rhombohedral SrV2B2O7 (R32) by PBE+U => unit cell dimension a 5.082 Å, lattice parameter c 25.81 Å
rhombohedral ordered AlP0.5Sb0.5 (R-3m) by LDA => average volume per atom 19 Å³ per atom
WSnSe4 (P3m1) by rev-vdW-DF2 => calculated band-gap energy 0.0 eV
cubic GdYAl4 (F-43m) by PBE => density ρ 4.786 g/cm³, mean NN distance 2.950 Å, unit cell dimension a 7.891 Å, mean distance d_avg of the 16 nearest atoms from the Gd site 3.308 Å
orthorhombic NaLiTa2O6 (Cmmm) by PBE => calculated band-gap energy 2.2 eV
B11 TiCu, at 12 GPa by r2SCAN => mean density of states in a window of roughly ±0.2 eV centred on EF 0.536 states/eV per atom, mean Fermi speed 4.079 10⁵ m/s
PbSnCl4, sheet, +4% uniaxial strain along a shortest lattice vector, other dimensions held by HSE06@PBE (remark: doubtful: the step to a band edge, which was taken from another method's bands, may not hold here) => IP 7.4 eV
cubic Ga3Li (Pm-3m), -2.4% biaxial strain in the (111) plane, other dimensions held by PBE => mean density of states in a window of roughly ±0.2 eV centred on EF 0.351 states/eV per atom, strain energy 6.976 meV atom⁻¹, mean in-plane stress (negative in compression) -3.037 GPa
LaYAl2O6 (I-42m), +2.4% biaxial strain in the (001) plane by PBEsol => effective mass of electrons 0.66 mₑ
triclinic ZrGeSi2O8 (P1) by PBEsol (remark: doubtful) => hole effective mass (harmonic mean over directions) 7.847 mₑ
ZrTiGe2Si2 (P2), +1% biaxial strain in the (001) plane, other dimensions held by r2SCAN => mean NN distance 2.649 Å, min. Zr–1NN distance 2.683 Å, longest Zr–neighbour distance in the first coordination sphere 3.394 Å
CdHgTe2 (P3m1), -2% biaxial strain in the (0001) plane by LDA => calculated band-gap energy 0.0 eV
tetragonal CaMnSb2 (I4/mmm), at 8 GPa by PBE0 => highest spin moment of any atom 4.155 μ_B
trigonal Cd2Zn6S5Se3 (P3m1), +1% biaxial strain in the (11-20) plane by MACE-MPA-0 (machine-learned potential) => strain energy 1.471 meV atom⁻¹, mean in-plane stress (negative in compression) 1.026 GPa
tetragonal PbSrNb2O6 (P4/mmm), +2.4% biaxial strain in the (001) plane by r2SCAN (remark: doubtful) => strain energy 16.29 meV atom⁻¹
OsAl2 (I4/mmm), -1.6% biaxial strain in the (001) plane by GW (G₀W₀@PBE) => calculated Eg (direct) 1.871 eV
rhombohedral ordered CoGe0.25Si0.75 (R3), -1% biaxial strain in the (0001) plane by PBE => average volume per atom 11 Å³ per atom
cubic trichromium silicide (Cr3Si) (Fm-3m) by PBEsol (remark: doubtful) => mean density of states in a window of roughly ±0.2 eV centred on EF 0.843 states/eV per atom, spin polarization near the Fermi level -2.25 %
monoclinic Cd3MgSn2O8 (Pm), -2% biaxial strain in the (100) plane by PBEsol => unit cell dimension a 5.585 Å, length of lattice vector b 3.108 Å, lattice parameter c 9.660 Å, density ρ 7.198 g/cm³, mean NN distance 2.114 Å, min. Cd–1NN distance 2.236 Å
BeBrCl (Ima2), -1% uniaxial strain along [001] by GLLB-SC => effective mass of electrons 0.55 mₑ
tetragonal AgIn3 (P4/mmm) by r2SCAN (remark: doubtful) => mean density of states in a window of roughly ±0.2 eV centred on EF 0.333 states/eV per atom
monoclinic yttrium sesquichloride (Y2Cl3) (C2/m), +2.4% biaxial strain in the (001) plane by PET-OMat-S+D3(BJ) (machine-learned potential) => strain energy 4.859 meV atom⁻¹, mean in-plane stress (negative in compression) 1.229 GPa
hexagonal K6ZnSe4 (P63mc), at 1 GPa by r2SCAN => unit cell dimension a 10.09 Å, lattice parameter c 7.734 Å, density ρ 3.003 g/cm³, mean NN distance 2.905 Å, min. Se–1NN distance 2.511 Å, longest Se–neighbour distance in the first coordination sphere 2.519 Å
rhombohedral NiCoSi4 (R-3m) by PBE => density ρ 4.899 g/cm³, mean NN distance 2.311 Å, unit cell dimension a 3.805 Å, lattice parameter c 18.65 Å, mean distance d_avg of the 8 nearest atoms from the Ni site 2.349 Å
rhombohedral GaB12C2 (R-3m) by PBEsol => unit cell dimension a 5.628 Å, lattice parameter c 12.78 Å, density ρ 3.176 g/cm³, mean NN distance 1.685 Å, min. B–1NN distance 1.586 Å, longest B–neighbour distance in the first coordination sphere 1.881 Å
Ga6N5As (R32) by rVV10 (remark: without LO-TO splitting) => highest phonon wavenumber at q = 0 (without LO–TO splitting) 838 cm^-1
orthorhombic chromium sulfide bromide (CrSBr) (Pmmn), at 2 GPa by rev-vdW-DF2 => net magnetic moment μ 1.0 Bohr magnetons per atom [experiment: CrSBr (orthorhombic layered van der Waals, Pmmn) at ambient pressure: saturation moment per atom = 0.9167 μB (single crystal, in a saturating field, magnetization)]
orthorhombic ordered Ga0.75Al0.25As (Amm2), -3% uniaxial strain along [001] by GFN1-xTB (tight binding) => average volume per atom 23 Å³ per atom
Be (P42/mnm) by r2SCAN => mean density of states in a window of roughly ±0.2 eV centred on EF 0.074 states/eV per atom
Ruddlesden-Popper strontium orthostannate (I4/mmm), -1.6% biaxial strain in the (110) plane by rigid-ion Morse (force field) => average volume per atom 15 Å³ per atom
copper (Cu), -3% biaxial strain in the (110) plane by EAM (force field) => average volume per atom 12 Å³ per atom [experiment: unstrained Cu (Fm-3m): volume = 11.81 Å³/atom (diffraction)]
Si2P2O (Cmc21), -2% biaxial strain in the (001) plane by HSE06 => calculated Eg (direct) 2.308 eV